First-principles data

Q: What does DFT-PBE give for PrGa2Al2 (I4/mmm)?
A: The volume per atom is 20.0 Å³ per atom.

Task: estimate the DFT-PBEsol result for Ga2InP2As (Imm2) ([100] axis strained uniaxially by -0.8%).
Answer: volume per atom 22.5 Å³ per atom

Q: What does DFT-PBEsol give for HgCd3S3Te (Cm)?
A: The volume per atom is 26.9 Å³ per atom.

Q: What does PET-MAD-S 1.6 (machine-learned potential) give for PbSiC2 (I-42d)?
A: The volume per atom is 13.9 Å³ per atom.

Q: What does PBE+U give for V2InO4 (I41/amd)?
A: The volume per atom is 12.3 Å³ per atom.

Q: What does MACE-MPA-0 (machine-learned potential) give for AuAlO2 (R-3m) (input structure in space group C2/m)?
A: The volume per atom is 11.5 Å³ per atom.

Task: estimate the EAM (force field) result for Fe2CoNi (Cm) (P = 2.5 GPa).
Answer: volume per atom 11.1 Å³ per atom

Q: What does rev-vdW-DF2 give for lead monosulfide (PbS) (P63mc)?
A: The volume per atom is 27.0 Å³ per atom.
Measurements on PbS (Fm-3m) find a volume of 25.86 Å³/atom (120 K, diffraction).

Q: What does DFT-PBE give for TiTaSi2 (Pmm2)?
A: The volume per atom is 15.3 Å³ per atom.

Q: What does DFT-r2SCAN give for NbSi5C6 (P3m1)?
A: The volume per atom is 11.0 Å³ per atom.

Task: estimate the GFN1-xTB (tight binding) result for W4Se7Te (Cm) (+2.4% biaxial strain in the (100) plane).
Answer: volume per atom 19.7 Å³ per atom

Q: What does PET-OMat-S (machine-learned potential) give for In2GaAlN4 (Pm) (+2% uniaxial strain along [010])?
A: The volume per atom is 13.7 Å³ per atom.

Q: What does DFT (LDA) give for ZrVC2 (R-3m) ([11-20] axis strained uniaxially by -1.2%)?
A: The volume per atom is 10.4 Å³ per atom.

Q: What does PET-OMat-S (machine-learned potential) give for Ru2Pt (P-3m1)?
A: The volume per atom is 14.4 Å³ per atom.

Task: estimate the PET-MAD-S 1.6 (machine-learned potential) result for Hf5Nb3C8 (P4/mmm) (-1.5% biaxial strain in the (100) plane).
Answer: volume per atom 11.7 Å³ per atom

Task: estimate the DFT-PBEsol result for CaCrCl5 (C2/c) (without spin polarization).
Answer: volume per atom 23.2 Å³ per atom

Q: What does DFT-r2SCAN give for yttrium orthoniobate (YNbO4) (P21)?
A: The volume per atom is 12.0 Å³ per atom.
When YNbO4 (C2/c) is measured, the volume is 12.22 Å³/atom (diffraction).

Task: estimate the DFT-r2SCAN result for La2ScAlO6 (P4/mmm) (P = 4 GPa).
Answer: volume per atom 11.9 Å³ per atom

Q: What does PET-MAD-S 1.6 (machine-learned potential) give for KGaSe2 (I-42d)?
A: The volume per atom is 28.9 Å³ per atom.

Q: What does PBE+U give for CsRb3Co2O4 (P-1)?
A: The volume per atom is 24.4 Å³ per atom.

Task: estimate the RPBE result for GaPSe4 (I-4) (-2.4% biaxial strain in the (001) plane).
Answer: volume per atom 29.7 Å³ per atom

Task: estimate the DFT (LDA) result for CdZnTe2 (R3m).
Answer: volume per atom 30.0 Å³ per atom

Task: estimate the PET-OMat-S (machine-learned potential) result for SnSi2O6 (C222) (at 12 GPa).
Answer: volume per atom 12.0 Å³ per atom

Q: What does LAK give for Ca3AsSb (Pmm2) ((001) in-plane biaxial strain of -1%)?
A: The volume per atom is 36.6 Å³ per atom.

Task: estimate the DFT-r2SCAN result for NbW (Cmmm) ([010] axis strained uniaxially by -0.75%).
Answer: volume per atom 16.7 Å³ per atom

Task: estimate the DFT-PBEsol result for Co3NiSi8 (C2/m) ([010] axis strained uniaxially by +1%).
Answer: volume per atom 12.6 Å³ per atom

Q: What does rev-vdW-DF2 give for Sb2Te2S (R3m)?
A: The volume per atom is 30.2 Å³ per atom.

Q: What does PET-OMat-S (machine-learned potential) give for gold (Au) (I4/mmm) (remark: doubtful: it relaxed to a cell whose proportions differ from the given one's by over 8%)?
A: The volume per atom is 18.0 Å³ per atom.
In the lab, Au (Fm-3m) shows a volume of 16.88 Å³/atom (293 K, diffraction).

Q: What does DFT (LDA) give for CaF2-type cobalt disilicide ((001) in-plane biaxial strain of -3%)?
A: The volume per atom is 12.0 Å³ per atom.
Measurements on unstrained CoSi2 (Fm-3m) find a volume of 12.87 Å³/atom (diffraction).

Q: What does PET-OMat-S (machine-learned potential) give for Pt3NiGe2Si2 (Pm) ((001) in-plane biaxial strain of +2.4%)?
A: The volume per atom is 15.6 Å³ per atom.

Task: estimate the PBE+D3(BJ) result for TiMoS4 (P-6m2) ((0001) in-plane biaxial strain of -1.5%).
Answer: volume per atom 17.3 Å³ per atom

Q: What does EAM (force field) give for NiCu2 (Fm-3m)?
A: The volume per atom is 14.1 Å³ per atom.